Computed values

crystal; symmetry; case; method; calculated maximum bandgap in the neighbourhood of the Fermi energy [eV]; calculated ε(lowest unoccupied) − ε(highest occupied) [eV]; lab value
ZnSe; -; neutral point defect Zn_i, 32 atoms per supercell; PBE0@PBE; 1.360; 1.106; undoped ZnSe (F-43m): band gap = 2.67 eV (300 K, direct)
Bi2O2Se; I4/mmm; neutral point defect Cu_i, 25 atoms per supercell; GGA-PBEsol; 0.415; 0.000; -
rutile GeO2; -; neutral point defect V_O, 24 atoms per supercell; HSE06@PBE; 2.174; 2.174; undoped GeO2 (rutile, P42/mnm): band gap = 4.6 eV (single crystal, spectroscopic ellipsometry)
B2SbAs; R3m; neutral B vacancy (next to 3 As and 1 Sb), 32-atom cell; GGA-PBEsol; 0.243; 0.000; -
cubic perovskite CaTiO3; -; -; r²SCAN; 2.324; 2.324; CaTiO3 (orthorhombic perovskite, Pnma): band gap = 3.5 eV
layered alpha-LiAlO2; -; biaxially strained by +1% in the (0001) plane ({111} in cubic notation); LAK; 7.512; 7.512; -
ZrSSe; C2/m; -; r2SCAN+D3(BJ); 0.899; 0.899; ZrSSe (P-3m1): band gap = 1.46 eV (single crystal, n-type, approximate)
Ta2O5; Cmmm; point defect Nb_Ta, 1/8 substitution; GGA-PBEsol; 1.994; 1.994; undoped Ta2O5 (phase not stated): band gap = 4.0 eV
Ga8Te3Se3S2; P3m1; -; PBE0@PBE; 1.371; 1.371; -
CaSeO4; I41/a; -; HSE06@PBE; 5.800; 5.800; -
Ge3SiO8; C2; neutral point defect V_O (site 3 of 4), 24 atoms per supercell; HSE06@PBE; 5.523; 5.523; -
MgZnO2; R-3m; neutral Mg vacancy, under +2.4% of biaxial strain in the (0001) plane ({111} on the underlying cubic axes), 28-atom cell; r²SCAN; 3.143; 0.000; Mg0.5Zn0.5O (alloy): band gap = 4.5 eV (film, metastable solid solution)